Simulation summary

GGA-PBEsol run on N-melilite (Y₂Si₃N₄O₃), (100) facet, 3.8-Å-thick slab finished: electron affinity χ = 2.45 eV
GGA-PBEsol run on rhombohedral VGe₂Sb [R3m] finished: N(E) within ~0.2 eV of EF = 0.750 states/eV per atom, avg. Fermi velocity vF = 2.507 10⁵ m/s
GGA-PBE run on trigonal TaMo₇N₈ [P3m1], neutral Mo vacancy (site 3 of 3), 32-atom host supercell, chemical potentials taken from the elemental phases finished: ΔEf = 0.84 eV
GGA-PBE run on coloradoite (mercury telluride), (110) facet, 7.1-Å-thick slab finished: avg. NN distance rNN = 2.828 Å, distance between the top and bottom atomic planes of the slab = 5.059 Å, shortest interatomic distance = 2.816 Å
GGA-PBEsol run on rutile germania, (100) facet, 6.6-Å-thick slab finished: E_vac − E_VBM = 8.48 eV
r2SCAN+rVV10 run on monoclinic zirconium triselenide [P2₁/m], atomically thin sheet, number of layers: 1 finished: calculated Eg = 0.50 eV [experiment: ZrSe3 (P21/m): optical gap 1.1 eV (for indirect transitions, at room temperature, from a Tauc plot of absorption, on a single crystal)]
GGA-PBE run on HfTiSi2 [P21/m] finished: N(E) within ~0.2 eV of EF = 0.267 states/eV per atom
GGA-PBEsol run on cubic zinc oxide [F4̄3m] finished: average volume per atom = 11.8 Å³/atom [experiment: ZnO (P63mc): volume 11.80 Å³/atom (diffraction)]
GGA-PBE run on triclinic Ga₆As₃PSb₂ [P1] (remark: doubtful: it includes the strain energy of another functional's geometry) finished: mixing energy relative to Ga₃As₂Sb and Ga₃P₂Sb in the Imm2 structure = 1.554 meV atom⁻¹
GGA-PBE run on hexagonal La₃Y [P6₃/mmc] finished: lattice constant a = 7.505 Å, cell length c = 5.998 Å, mass per unit volume = 5.739 g/cm³, avg. NN distance rNN = 3.689 Å, shortest interatomic distance = 3.689 Å
GGA-PBEsol run on Hf2SnSiO8 [P-1] finished: mixing energy relative to HfSiO₄ and HfSnO₄ in the P21/c structure = 23.64 meV atom⁻¹, orientationally averaged effective hole mass (harmonic average) = 1.993 m0
GGA-PBE run on FeSb2, (001) film, about 8 Å thick finished: work function Φ = 4.29 eV